First-principles data

compound	symmetry	system	theory	result	observed
YAgBi2	P4/nmm	-	vdW-DF-cx	volume 25.4 Å³ per atom	-
KMgSbTe3	P21/m	(11-1) surface	r2SCAN+rVV10	surface energy 0.35 J/m²	-
Ba8Zr7TiO24	Pm-3m	-	r2SCAN0	formation energy -3.63 eV per atom	-
Dy6C3S2	C2/m	-	r²SCAN	shear modulus 67 GPa; Young's modulus 163 GPa	-
Zn2SiO4	Pbca	Cu on Zn's site	the study of a defect (r2SCAN, against HSE06's band edges)	defect's formation energy in mid-gap, under the growth that favours it 0.61 eV	-
LiAgO	I4/mmm	-	r2SCAN+rVV10	bulk modulus 77 GPa	-
CaZr4Se8	R-3m	-	r2SCAN+rVV10	density 5.12 g/cm³; energy above competing phases 7 meV/atom; cohesive energy 5.37 eV/atom; states at Fermi level 0.35 per eV per atom	-
TaIrSi	Pnma	-	r2SCAN+rVV10	bulk modulus 285 GPa	-
Y4CN	Imma	-	r2SCAN+rVV10	bulk modulus 80 GPa	-
Rb3YF6	I4/mmm	-	r²SCAN	formation energy -3.46 eV per atom	-
lead zirconate titanate 50/50	I4mm	-	HSE06	complexity factor of the electrons in HSE06 1.1; electron mass in HSE06, in the lightest direction 0.25 mₑ; electron mass in HSE06, in the heaviest direction 0.48 mₑ; least vertical distance from the electrons' band to the next, near its edge, in HSE06 0.32 eV; assured complexity factor of the electrons in HSE06 1.1; assured density-of-states mass of the electrons in HSE06 0.38 mₑ	-
ordered HgTe0.8S0.2	P3m1	-	r2SCAN+rVV10	bulk modulus 44 GPa	-
lithium trisilicate	Pbcm	-	r²SCAN	density 2.44 g/cm³; energy above competing phases 1 meV/atom; cohesive energy 5.97 eV/atom	-
Ir2ZnB2	I4/mmm	-	r²SCAN	shear modulus 122 GPa; Young's modulus 314 GPa	-
CrRhGe	P-62m	-	r²SCAN	shear modulus 71 GPa; Young's modulus 186 GPa	-
Sc4HfN4	C2/m	-	r²SCAN	density 5.96 g/cm³; energy above competing phases 19 meV/atom; cohesive energy 6.56 eV/atom; states at Fermi level 0.25 per eV per atom	-
AgIn2AsS2	I-4m2	Br interstitial (Br_{i})	the study of a defect (r2SCAN+rVV10, against HSE06's band edges)	defect's formation energy in mid-gap, under the growth that favours it 2.34 eV; interstitial's formation energy in mid-gap, from its element 1.24 eV	-
Sc3VN4	Cmmm	-	r²SCAN	shear modulus 175 GPa; Young's modulus 416 GPa	-
L12-ordered Cu3Ag	-	O interstitial (O_{i})	revTPSS	binding energy of one added O atom 0.59 eV; volume that one added O atom takes up 9.2 Å³; change of the cell's net moment with one O atom added 0.00 μB	-
Ca2Ni7P4	Pmn21	-	r²SCAN	volume 13.2 Å³ per atom	volume 13.61 Å³/atom (diffraction)
Fe3ZrO8	Immm	-	r²SCAN	largest atomic moment 3.20 μB; magnetisation 0.00 T; lead of parallel spins over the best other order -104 meV per magnetic atom	-
Ag2InGaS4	I-4	-	r²SCAN	electronic permittivity by r2SCAN 6.35	-
SrSi2O5	P-1	-	r2SCAN+rVV10	bulk modulus 137 GPa	-
aluminium molybdate	Pbcn	-	the study of doping limits (r2SCAN, against HSE06's band edges)	p-type doping limit above the valence-band top 1.40 eV	-
Pt3P2S8	P-3m1	-	a calculation of effective masses (r2SCAN on HSE06's structure, without spin-orbit coupling)	distance from the electrons' edge to the other spin's 0.00 eV; electrons' distance to the next band at their edge 0.50 eV; holes' least distance to the next band, among the states near their edge 0.00 eV; hole mass in the lightest direction 1.04 mₑ; hole mass in the heaviest direction 34.37 mₑ; distance from the holes' edge to the other spin's 0.00 eV	-
LaSc2Si4(110) surface	Immm	-	r²SCAN	surface energy 1.06 J/m²	-
Heusler ScCu2Ga	Fm-3m	-	r²SCAN	energy of the cheapest swap of two unlike atoms 0.93 eV	-
Cu2InAlS4(101) surface	I-4	-	r2SCAN+rVV10	surface energy 0.70 J/m²	-
ScFe2BC	Cmcm	-	r²SCAN	shear modulus 106 GPa; Young's modulus 267 GPa	-
Mn4FeGa	C2/m	(001) surface	r²SCAN	work function 4.22 eV	-
In3AsSe3	Pmm2	-	r²SCAN	magnetic moment 0.00 μB per atom	-
lithium aluminum diselenide	Pna21	-	r²SCAN	density 3.42 g/cm³; energy above competing phases -101 meV/atom; cohesive energy 3.82 eV/atom	-